First-principles data

| Compound | Symmetry | System | Theory | Remark | Result | measured |
|---|---|---|---|---|---|---|
| Si | Ia-3 | +1.2% uniaxial strain along [001] | GFN1-xTB (tight binding) | - | volume 20.3 Å³/atom | unstrained Si (Ia-3): volume 18.26 Å³/atom (diffraction) |
| UIrPb<sub>2</sub> | Immm | - | PET-OMat-S (machine-learned potential) | - | volume 25.7 Å³/atom | - |
| Sm3S4 | I-43d | on the lattice of La3S4 | TM | - | magnetic moment 2.29 μB/atom | - |
| C8H5ClN4 | P-1 | at 1.5 GPa | r2SCAN+D3(BJ)-ATM | - | electron effective mass 1.52 m_e | - |
| C<sub>5</sub>H<sub>5</sub>I<sub>3</sub>Zr | P2<sub>1</sub>/m | at 1.5 GPa | M06-2X | - | theoretical band gap 5.68 eV | - |
| Ag<sub>2</sub>MnSeO<sub>6</sub> | R3 | - | r2SCAN | - | density 6.225 g/cm³; mean distance to the nearest neighbour 1.933 Å; lattice constant a 4.949 Å; lattice constant c 16.82 Å; mean distance from the Se site to its 6 nearest neighbours 1.821 Å | - |
| In4GaAsSb4 | Imm2 | +1.6% biaxial strain in the (001) plane, other dimensions held | PBEsol | doubtful | energy relative to the unstrained cell 4.930 meV/atom | - |
| OsRhPtNi | Pmmm | - | HSE06 | - | density of states within about 0.2 eV of the Fermi level 0.770 states/eV per atom; mean Fermi velocity 6.037 10⁵ m/s | - |
| Fr<sub>3</sub>RbCu<sub>4</sub> | Pmmm | - | r2SCAN | - | formation energy 0.59 eV/atom | - |
| Ca<sub>2</sub>LaNaSe<sub>4</sub> | Cmmm | on the lattice of Ca2LaAgSe4 | PBEsol | - | electron effective mass 0.43 m_e | - |
| skippenite (Bi<sub>2</sub>Se<sub>2</sub>Te) | - | - | vdW-DF-cx | - | theoretical band gap 0.82 eV | Bi2Se2Te (alloy, R-3m): band gap 0.25 eV (ARPES at 10-80 K) |
| Co<sub>2</sub>AlCu | P4mm | - | PBEsol | - | density of states within about 0.2 eV of the Fermi level 0.566 states/eV per atom; mean Fermi velocity 3.341 10⁵ m/s; spin polarisation near the Fermi level -32.60 %; largest spin moment on one atom 1.584 μB; magnetocrystalline anisotropy (positive for an easy axis) 0.024 meV/atom; magnetocrystalline anisotropy per volume (positive for an easy axis) 0.333 MJ/m³ | - |
| NbRu<sub>4</sub>Al<sub>3</sub> | I4<sub>1</sub>/amd | - | r2SCAN | - | formation energy -0.75 eV/atom | - |
| SnGe<sub>2</sub>SeTe<sub>2</sub> | Cm | +0.75% uniaxial strain along [010] | r2SCAN | doubtful | longest distance from Ge to its first shell of neighbours 3.559 Å | - |
| Cd<sub>3</sub>Zn<sub>3</sub>SeTe<sub>5</sub> | P2/m | - | r2SCAN | - | volume 25.4 Å³/atom | - |
| Cu<sub>6</sub>AlSn | P-6m2 | - | LDA | - | volume 12.6 Å³/atom | - |
| Cs<sub>2</sub>Rb<sub>2</sub>KCuAs<sub>2</sub> | R-3m | on the lattice of Cs2Rb2KCuSb2 | r2SCAN | doubtful | hole mass (harmonic mean over directions) 1.968 m_e | - |
| CrRu<sub>5</sub>Si<sub>4</sub> | P4/mmm | - | optB88-vdW | not the ground state | theoretical band gap 0.00 eV | - |
| GaAl<sub>6</sub>NAs<sub>6</sub> | Cm | +2.4% uniaxial strain along [100], other dimensions held | r2SCAN | - | electron effective mass 0.15 m_e | - |
| Mn<sub>3</sub>WO<sub>6</sub> | R-3 | -1% uniaxial strain along [11-20] | GW (G₀W₀@r2SCAN) | not the ground state | theoretical band gap 2.09 eV | - |
| Fe<sub>4</sub>Ni<sub>3</sub> | I4/mmm | -2.4% uniaxial strain along [001] | PBEsol+DMFT | - | theoretical band gap 0.00 eV | - |
| ordered Mg<sub>0.5</sub>Zn<sub>0.5</sub>Se<sub>0.75</sub>Te<sub>0.25</sub> | C2 | - | PBEsol | - | density 4.390 g/cm³; mean distance to the nearest neighbour 2.502 Å; lattice constant a 13.07 Å; lattice constant b 5.932 Å; lattice constant c 5.924 Å; β of the conventional cell 116.4 ° | - |
| C<sub>10</sub>H<sub>10</sub>Au<sub>2</sub>Cl<sub>2</sub>N<sub>2</sub>O<sub>2</sub> | P-1 | - | B1WC | - | theoretical band gap 3.28 eV | - |
| ZrPtS<sub>4</sub> | P2/m | +1% biaxial strain in the (100) plane | rev-vdW-DF2 | - | hole mass (harmonic mean over directions) 0.573 m_e; energy relative to the unstrained cell 1.615 meV/atom; mean in-plane stress, positive in tension 1.342 GPa | - |
| AgLi<sub>2</sub>IrH<sub>6</sub> | P-3m1 | -0.5% biaxial strain in the (0001) plane | r2SCAN | - | volume 10.5 Å³/atom | - |
| tetragonal WO<sub>3</sub> | P4/ncc | +3.6% uniaxial strain along [100], other dimensions held | PBEsol | - | mean distance to the nearest neighbour 1.856 Å; shortest distance from W to its first shell of neighbours 1.781 Å; longest distance from W to its first shell of neighbours 2.132 Å | - |
| C4H12I4N2 | P-1 | - | LDA | - | electron effective mass 1.27 m_e | - |
| Ni2MnIn | Fm-3m | - | PBEsol | - | density 9.056 g/cm³; mean distance to the nearest neighbour 2.576 Å; lattice constant a 5.950 Å; mean distance from the In site to its 8 nearest neighbours 2.576 Å | a = 6.069 Å (L21, 298 K) |
| Ca<sub>2</sub>MgAu<sub>4</sub>Ga<sub>3</sub> | P-4m2 | - | r2SCAN | - | formation energy -0.63 eV/atom | - |
| Cs2MoBr5I | I4mm | - | PBEsol | - | density of states within about 0.2 eV of the Fermi level 0.647 states/eV per atom; spin polarisation near the Fermi level 100 %; largest spin moment on one atom 1.645 μB | - |
| ordered CdBe<sub>2</sub>Se<sub>1.5</sub>Te<sub>1.5</sub> | P3m1 | - | PBEsol | - | elastic constant C13 34.55 GPa; elastic constant C33 128.6 GPa; elastic constant C44 23.60 GPa; Poisson's ratio (Hill average) 0.291; longitudinal speed of sound in a polycrystal 4.218 km/s; transverse speed of sound in a polycrystal 2.288 km/s | - |
| SrMg<sub>6</sub>Al<sub>2</sub> | P4/mmm | +0.75% biaxial strain in the (001) plane | LDA | - | theoretical band gap 0.00 eV | - |